First-principles data

Q: What does PBEsol give for H8Zn3P2O12 (P2_1/c) (remark: doubtful)?
A: The hole effective mass m_h* harmonically averaged over directions is 5.018 m0.

Task: estimate the HSE06+D3 result for C6H12N2O4 (P-1).
Answer: cell volume per atom 8 A^3/atom
Experiment gives it a volume of 8.17 Å³/atom (120 K, diffraction).

Task: estimate the HSE06 result for GaSc2Sb (Cmcm) (uniaxial [001] strain of -1.2%).
Answer: density of states N(E) averaged over approximately E_F ± 0.2 eV 0.327 states/eV per atom

Task: estimate the vdW-DF-cx result for NaFeP (P4/nmm).
Answer: density of states N(E) averaged over approximately E_F ± 0.2 eV 0.430 states/eV per atom, G_VRH 41.71 GPa, Young's modulus (Voigt–Reuss–Hill average) 100.8 GPa, stiffness matrix element C11 147.9 GPa, stiffness matrix element C12 45.28 GPa and stiffness matrix element C13 31.60 GPa

Task: estimate the r2SCAN result for Nb3Al4 (Immm).
Answer: heat of formation -0.3 eV/atom

Q: What does r2SCAN+rVV10 give for Rn (P6_3/mmc)?
A: The energy relative to fcc is -0.03 meV atom⁻¹.

Q: What does HSE06 give for Pt3GeS4 (Pmm2)?
A: The heat of formation is -0.1 eV/atom.

Task: estimate the HSE06 result for CdRuBa2O6 (Fm-3m) (with the lattice vectors of Ba2RuZnO6).
Answer: net spin moment 0.2 μB per atom

Task: estimate the PBEsol result for Co2MgF6 (P-31m).
Answer: largest atomic spin magnetic moment 2.629 Bohr magnetons

Task: estimate the LDA result for V5Se2 (I4/mmm).
Answer: density of states N(E) averaged over approximately E_F ± 0.2 eV 1.002 states/eV per atom

Q: What does r2SCAN give for Pd3Mg3P4 (P-43m)?
A: The cell volume per atom is 19 A^3/atom.

Task: estimate the PBEsol+DMFT result for Y2MnCuSi4 (Amm2) (on the lattice of La2MnCuSi4).
Answer: largest paramagnetic-state d-shell local moment at long times 1.679 Bohr magnetons, maximum short-time (τ = 0) d-shell moment 2.396 Bohr magnetons and quasi-particle mass in units of the bare band mass 2.476